First-principles data

crystal	space group	system	measured	method	remark	result
monoclinic CoNiGeSi	Pm, no. 6	superlattice with a 1 + 1 repeat	-	DFT (PBE)	-	mean distance from Ni to its 10 nearest neighbours 2.554 Å; mean distance from Co to its 10 nearest neighbours 2.526 Å
trigonal HfZrCN	P3m1, no. 156	superlattice with a 3 + 3 repeat	-	DFT (PBE)	-	volume 12.4 Å³ per atom
monoclinic SnGeTeSe	Pm, no. 6	-	-	MS2	-	theoretical band gap 0.31 eV
tetragonal RhPt	P4/mmm, no. 123	superlattice with a 1 + 1 repeat	-	PET-OMat-S (machine-learned potential)	-	volume 14.8 Å³ per atom
ZrSeTe	-	2D form, double layer, 180° relative rotation, Te facing a hollow of the other layer	-	DFT-LDA	doubtful	electron affinity 5.48 eV
SbNbCS	Imm2	-	-	DFT-LDA	-	density of states within about 0.4 eV of the Fermi level 0.341 states/eV per atom
Mg2Si	Fm-3m	-	formation enthalpy -67 kJ/mol	PET-MAD-S 1.6 (machine-learned potential)	-	energy of formation -0.21 eV per atom
stannic sulfide	-	2D form, double layer, interlayer rotation 180°, S at the Sn top site	-	r²SCAN+rVV10	-	electron affinity 5.33 eV
RbKCl2	P4/mmm	1 + 1 superlattice	-	hybrid DFT (HSE06)	-	theoretical band gap 6.12 eV
trigonal K₂PtC₂	P3̄m1, no. 164	-	-	DFT (PBEsol)	-	energy of formation -0.04 eV per atom
cubic calcium dihydride	Fm3̄m, no. 225	-	-	DFT (PBE)	-	shear modulus (Hill average) 32.17 GPa; Young's modulus (Hill average) 77.24 GPa; elastic constant C11 92.82 GPa; elastic constant C12 18.09 GPa; elastic constant C44 29.10 GPa; Poisson's ratio (Hill average) 0.201
tetragonal In₂PAs	P4̄m2, no. 115	-	-	PET-OMAD-S (machine-learned potential)	-	elastic constant C44 37.69 GPa; Poisson's ratio (Hill average) 0.295; Vickers hardness (empirical estimate) 4.239 GPa; longitudinal speed of sound in a polycrystal 4.306 km/s; transverse speed of sound in a polycrystal 2.323 km/s; elastic Debye temperature 258.1 K
tetragonal HfCo₂Ge	P4/mmm, no. 123	-	-	DFT (PBEsol)	-	density of states within about 0.4 eV of the Fermi level 0.806 states/eV per atom
trigonal BaSrPt₂AsP	P3̄m1, no. 164	superlattice with a 2 + 2 repeat	-	DFT (PBE)	-	volume 24.7 Å³ per atom
tetragonal Ti₂PdPtGeSi	P4̄m2, no. 115	superlattice with a 2 + 2 repeat	-	PET-MAD-S 1.6+D3(BJ) (machine-learned potential)	-	bulk modulus 159 GPa
MoSe2	-	sheet, two layers, turned 180°, Se over Se	-	vdW-DF	-	theoretical smallest direct gap 1.564 eV
cobalt ditelluride	-	2D form	-	rev-vdW-DF2	-	work function 5.11 eV
hexagonal ScNb	P6̄m2, no. 187	superlattice with a 1 + 1 repeat	-	DFT (PBE)	-	density 5.564 g/cm³; mean distance to the nearest neighbour 3.066 Å; lattice constant a 3.066 Å; lattice constant c 5.053 Å; mean distance from Sc to its 12 nearest neighbours 3.076 Å; mean distance from Nb to its 12 nearest neighbours 3.076 Å
monoclinic hafnium zirconate	Pc, no. 7	-	-	DFT (r2SCAN)	doubtful: it includes the strain energy of another functional's geometry	energy of formation -3.86 eV per atom
tetragonal SrBaHfZrO₆	P4mm, no. 99	superlattice with a 1 + 1 repeat	-	WC	doubtful: it includes the strain energy of another functional's geometry	energy of formation -3.52 eV per atom
orthorhombic MnNF	Cmmm, no. 65	-	-	hybrid DFT (HSE06)	-	theoretical band gap 0.00 eV
triclinic CoCuAs₄	P1̄, no. 2	-	-	DFT (PBE)	-	density of states within about 0.4 eV of the Fermi level 0.338 states/eV per atom
Li2MgAg	P4/mmm	1 + 1 superlattice	-	DFT (PBEsol)	-	volume 17.4 Å³ per atom
stishovite (SiO2)	P42/mnm	-	volume 7.75 Å³/atom (diffraction)	rigid-ion Morse (force field)	-	volume 8.4 Å³ per atom